Calculated properties

We ran DFT (PBEsol) on trigonal BaCoSiO₆ [P312, No. 149] (remark: not the ground state) and found that its elastic constant C44 is 39.54 GPa, its largest single-site spin moment (m_max) is 1.459 μ_B, its Hill-averaged Poisson ratio is 0.326, its longitudinal sound speed in the polycrystalline material is 6.067 km s⁻¹, its transverse wave speed cT in a polycrystalline solid is 3.082 km s⁻¹ and its Debye temperature from elastic constants is 440.4 K.
We ran PET-MAD-S 1.6 (machine-learned potential) on trigonal In₄NAs₂Bi [P3m1, No. 156] and found that its elastic constant C44 is 17.76 GPa, its Hill-averaged Poisson ratio is 0.351, its longitudinal sound speed in the polycrystalline material is 3.539 km s⁻¹, its transverse wave speed cT in a polycrystalline solid is 1.697 km s⁻¹ and its Debye temperature from elastic constants is 189.6 K.
When trigonal LiInSb [P3̄m1, No. 164] is calculated with DFT (PBEsol), the elastic constant C44 is 21.05 GPa, the Hill-averaged Poisson ratio is 0.266, the longitudinal sound speed in the polycrystalline material is 3.518 km s⁻¹, the transverse wave speed cT in a polycrystalline solid is 1.988 km s⁻¹ and the Debye temperature from elastic constants is 219.2 K.
We ran PET-OMat-S (machine-learned potential) on tetragonal LaIrGeN [P4/nmm, No. 129] and found that its elastic constant C44 is 66.62 GPa, its Hill-averaged Poisson ratio is 0.305, its longitudinal sound speed in the polycrystalline material is 4.791 km s⁻¹, its transverse wave speed cT in a polycrystalline solid is 2.539 km s⁻¹ and its Debye temperature from elastic constants is 323.8 K.
We ran PET-OMat-S (machine-learned potential) on Y2IrNi3 [R-3m] and found that its elastic constant C44 is 54.02 GPa, its Hill-averaged Poisson ratio is 0.319, its longitudinal sound speed in the polycrystalline material is 4.662 km s⁻¹, its transverse wave speed cT in a polycrystalline solid is 2.404 km s⁻¹ and its Debye temperature from elastic constants is 318.0 K.
When tetragonal HfNb₂Al [P4/mmm, No. 123] is calculated with PET-OMAD-S (machine-learned potential), the elastic constant C44 is 57.04 GPa and the Hill-averaged Poisson ratio is 0.318.
When tetragonal SrSiAs₂ [I4̄2d, No. 122] is calculated with PET-MAD-S 1.6+D3(BJ) (machine-learned potential), the elastic constant C44 is 22.95 GPa, the Hill-averaged Poisson ratio is 0.322, the longitudinal sound speed in the polycrystalline material is 4.272 km s⁻¹, the transverse wave speed cT in a polycrystalline solid is 2.191 km s⁻¹ and the Debye temperature from elastic constants is 250.3 K.
When TiPd2In [Fm-3m] is calculated with DFT (r2SCAN), the elastic constant C44 is 68.08 GPa and the Hill-averaged Poisson ratio is 0.403.
We ran PET-OMat-S (machine-learned potential) on trigonal YAlN₂ [P3m1, No. 156] and found that its elastic constant C44 is 39.01 GPa, its Hill-averaged Poisson ratio is 0.356, its longitudinal sound speed in the polycrystalline material is 6.676 km s⁻¹, its transverse wave speed cT in a polycrystalline solid is 3.154 km s⁻¹ and its Debye temperature from elastic constants is 433.4 K.
We ran PET-MAD-S 1.6 (machine-learned potential) on FrScSe2 [P63/mmc] and found that its elastic constant C44 is 17.98 GPa, its Hill-averaged Poisson ratio is 0.260, its longitudinal sound speed in the polycrystalline material is 3.461 km s⁻¹, its transverse wave speed cT in a polycrystalline solid is 1.970 km s⁻¹ and its Debye temperature from elastic constants is 208.9 K.
When SrAl4 [I4/mmm] is calculated with PET-OMAD-S (machine-learned potential), the elastic constant C44 is 4.79 GPa, the Hill-averaged Poisson ratio is 0.382, the longitudinal sound speed in the polycrystalline material is 4.807 km s⁻¹, the transverse wave speed cT in a polycrystalline solid is 2.100 km s⁻¹ and the Debye temperature from elastic constants is 252.9 K.
We ran DFT (PBEsol) on tetragonal YVO₄ [I4₁/amd, No. 141] and found that its elastic constant C44 is 45.87 GPa, its Hill-averaged Poisson ratio is 0.337, its longitudinal sound speed in the polycrystalline material is 6.927 km s⁻¹, its transverse wave speed cT in a polycrystalline solid is 3.438 km s⁻¹ and its Debye temperature from elastic constants is 486.6 K. Measurements on it find a C44 of 48.3 GPa. Measurements on YVO4 (I41/amd) find a Poisson's ratio of 0.33 (single crystal, Nd-doped).
We ran SevenNet-l3i5 (machine-learned potential) on NaAgF6 [R-3] and found that its elastic constant C44 is 10.35 GPa, its Hill-averaged Poisson ratio is 0.297, its longitudinal sound speed in the polycrystalline material is 2.175 km s⁻¹, its transverse wave speed cT in a polycrystalline solid is 1.169 km s⁻¹ and its Debye temperature from elastic constants is 158.5 K.
When rhombohedral Ga₄AlSbAs₄ [R3m, No. 160] is calculated with MACE-MPA-0 (machine-learned potential), the elastic constant C44 is 25.83 GPa, the Hill-averaged Poisson ratio is 0.290, the theoretical Vickers hardness (Hv, empirical model) is 4.424 GPa, the longitudinal sound speed in the polycrystalline material is 4.506 km s⁻¹, the transverse wave speed cT in a polycrystalline solid is 2.449 km s⁻¹ and the Debye temperature from elastic constants is 279.2 K.
We ran SevenNet-l3i5 (machine-learned potential) on rhombohedral LaPdAl₄Ge₂ [R3̄m, No. 166] and found that its elastic constant C44 is 23.08 GPa, its Hill-averaged Poisson ratio is 0.374, its longitudinal sound speed in the polycrystalline material is 4.943 km s⁻¹, its transverse wave speed cT in a polycrystalline solid is 2.219 km s⁻¹ and its Debye temperature from elastic constants is 270.9 K.
When rhombohedral Sr₂PCl [R3̄m, No. 166] is calculated with PET-OMat-S (machine-learned potential), the elastic constant C44 is 13.99 GPa, the Hill-averaged Poisson ratio is 0.252, the longitudinal sound speed in the polycrystalline material is 4.018 km s⁻¹, the transverse wave speed cT in a polycrystalline solid is 2.314 km s⁻¹ and the Debye temperature from elastic constants is 244.6 K.